Computed values

Q: What does HISS give for W substituting for Zr (13-fold site) in Zr3Ni2Si4 (space group C2/m) (1 in 9)?
A: The density of states N(E) averaged over approximately E_F ± 0.4 eV is 0.272 states/eV per atom.

Task: estimate the r2SCAN+D3(BJ) result for the point defect Va_Ga^{×} (site 2 of 8) in Ga8 S5 Se3 (space group P1) (32-site supercell).
Answer: mean outward displacement of first-shell atoms from the defect site -0.195 Å and maximum host-atom displacement Δr_max 1.426 Å

Q: What does DFT (LDA) give for the point defect Cd_Au in Au1 Si1 Sr1 (space group P-6m2) (1-in-8 replacement) (remark: doubtful: it includes the strain energy of another functional's geometry)?
A: The substitution energy is 0.95 eV.

Task: estimate the HSE12s result for a two-dimensional (2D) nanosheet of Ta5 Te2 (space group I4/mmm) (layer count 2).
Answer: computed electronic band gap 0.00 eV

Q: What does PBE0 give for the point defect Cu_Ag^{×} in Ag3 Cu1 F8 (space group R-3m) (24-site supercell) (remark: doubtful: the result may have an error that comes from the set-up or the analysis)?
A: The computed width of the largest electronic gap close to E_F is 2.180 eV.

Q: What does DFT (r2SCAN) give for the point defect Ca_Tl^{×} in antiperovskite Ca3TlN (40-site supercell) (remark: doubtful)?
A: The density of states N(E) averaged over approximately E_F ± 0.4 eV is 0.572 states/eV per atom.

Q: What does LDA+SOC give for Al1 Ca1 Ga3 (space group I4mm)?
A: The density of states N(E) averaged over approximately E_F ± 0.2 eV is 0.204 states/eV per atom.

Q: What does PET-MAD-S 1.6 (machine-learned potential) give for the (001) surface of Hf2Zr2N3 (space group C2/m) (10.8 Å film)?
A: The surface energy γ is 2.19 J/m2.

Q: What does DFT (r2SCAN) give for a neutral Ti-on-In antisite in Ti3Rh2In3 (space group P-62m) (24-atom cell, from the pure elements)?
A: The formation enthalpy is 0.86 eV.

Task: estimate the DFT (r2SCAN) result for the (100) As1 Ga1 In4 P4 surface (space group I-4m2) (4.1 Å thick film).
Answer: EA 3.82 eV

Q: What does PET-MAD-S 1.6 (machine-learned potential) give for Au1 Cu1 Pd5 Sn1 (space group Amm2)?
A: The enthalpy of formation is -0.26 eV per atom.

Task: estimate the HISS result for the (11-20) C1 Sc1 Se1 Y1 surface (space group R3m) (3.6 Å thick film).
Answer: computed minimum direct band gap 2.153 eV

Q: What does DFT-PBEsol give for the (100) Cu2 Fe1 In1 Se4 surface (space group I-42m) (5.6 Å thick film)?
A: The magnetic moment per atom is 0.38 μ_B/atom.

Q: What does hybrid DFT (HSE06) give for the point defect Te_Se in Cs1 H1 Se1 (space group R3m) (1-in-16 replacement)?
A: The substitution energy is 0.52 eV.

Q: What does SG4 give for the (11-20) surface of Be6NiZn (space group R-3m) (9.2 Å film)?
A: The E_vac − E_F is 4.99 eV.

Q: What does sX-LDA give for the (100) Cd1 Hg1 S2 surface (space group Pna21) (7.2 Å thick film)?
A: The computed minimum direct band gap is 1.801 eV.

Q: What does hybrid DFT (HSE06) give for the point defect Ga_Zn in As2 Mg2 Zn1 (space group P3m1) (1-in-6 replacement)?
A: The computed width of the largest electronic gap close to E_F is 0.783 eV and the computed HOMO-LUMO gap is 0.000 eV.

Task: estimate the DFT (r2SCAN) result for Ga1 S4 Se1 Ta4 Te3 (space group R3m).
Answer: enthalpy of formation -0.87 eV per atom

Task: estimate the DFT (r2SCAN) result for SrCaSn (space group P-62m).
Answer: volume per atom 35.2 Å^3/atom
As measured, SrCaSn (Pnma) has a volume of 35.12 Å³/atom (diffraction).

Q: What does DFT-PBEsol give for Ge2Mg2Se3Te (space group Cm)?
A: The enthalpy of formation is -0.65 eV per atom.

Q: What does WC give for the (100) Ca2 Mg1 Ni2 surface (space group Immm) (10.3 Å thick film)?
A: The E_vac − E_F is 2.41 eV.

Task: estimate the DFT-PBEsol result for a neutral Ga-on-As antisite in NaGaAs (space group C2/m) (36-atom cell, from the pure elements).
Answer: formation enthalpy 1.78 eV

Q: What does LAK give for the point defect Si_In^{×} in a sheet of In1 S3 Si1 (30-site supercell) (remark: doubtful)?
A: The ionisation energy is 4.99 eV.

Task: estimate the r2SCAN+D3(BJ) result for the (10-10) Cs1 K1 Na1 P1 surface (space group P-3m1) (9.0 Å thick film).
Answer: surface energy γ 0.36 J/m2